strontium calcium zirconium oxide (SrCaZr7O16) (R3) by r2SCAN0 -> volume per atom 12 Å³ per atom
Ag7Al8Mg16RbTe32 (I-42m) by HSEsol -> volume per atom 32 Å³ per atom
BiSb2Te4 (R-3m) by r2SCAN+rVV10 -> volume per atom 33 Å³ per atom
Sr2Ag2Al intermetallic (Fdd2) by DFT-PBEsol -> volume per atom 26 Å³ per atom
barium tantalum selenide (BaTaSe3) (P6_3/mmc) by r2SCAN+rVV10 -> volume per atom 26 Å³ per atom
chromium zirconium oxide (CrZr15O32) (P1) by DFT-r2SCAN -> volume per atom 11 Å³ per atom
yttrium gallium oxide (Y3GaO6) (Cmc2_1) by DFT-r2SCAN -> volume per atom 13 Å³ per atom
CuN32Si15 (R-3) by DFT-r2SCAN -> volume per atom 7 Å³ per atom
AgHgBr3 (Cmc21) by r2SCAN+D4 -> volume per atom 30 Å³ per atom
tin vanadium oxide (SnV4O12) (C2) by DFT-r2SCAN -> volume per atom 15 Å³ per atom
CaSe2O5 (Pbca) by DFT-HSE06 -> volume per atom 16 Å³ per atom [experimental value: volume = 14.98 Å³/atom (diffraction)]
rock-salt lutetium monotelluride (Fm-3m) by r2SCAN+rVV10 -> volume per atom 27 Å³ per atom [experimental value: volume = 26.48 Å³/atom (diffraction)]
ordered Sc0.5Al0.5N (Pna2_1) by DFT-r2SCAN -> volume per atom 12 Å³ per atom
Cd8Sb15SeSi8 (C2) by HSEsol -> volume per atom 29 Å³ per atom
Cu2HfIn intermetallic (P6_3/mmc) by DFT-r2SCAN -> volume per atom 16 Å³ per atom
Cd8Cu16Sn7Te32Zr (I-42m) by r2SCAN+rVV10 -> volume per atom 30 Å³ per atom
strontium zinc oxide (Sr3ZnO) (Pm-3m) by DFT-r2SCAN -> volume per atom 27 Å³ per atom
Gd2Ge2O7 (gadolinium pyrogermanate) (P1) by DFT-r2SCAN -> volume per atom 13 Å³ per atom [experimental value: volume = 13.02 Å³/atom (diffraction)]
La5CuPb3 intermetallic (P6_3/mcm) by DFT-r2SCAN -> volume per atom 32 Å³ per atom
Ge2Si2Ti5 (Cmce) by DFT-r2SCAN -> volume per atom 16 Å³ per atom
α-MnMoO4-type chromium orthovanadate (C2/m) by r2SCAN+U+rVV10 -> volume per atom 12 Å³ per atom [experimental value: volume = 11.66 Å³/atom (293 K, diffraction)]
scandium hafnium silicide (ScHfSi2) (Amm2) by DFT-r2SCAN -> volume per atom 17 Å³ per atom
gadolinium nickel oxide (GdNi7O12) (Im-3) by DFT-r2SCAN -> volume per atom 9 Å³ per atom
GdIrIn intermetallic (P-62m) by DFT-r2SCAN -> volume per atom 22 Å³ per atom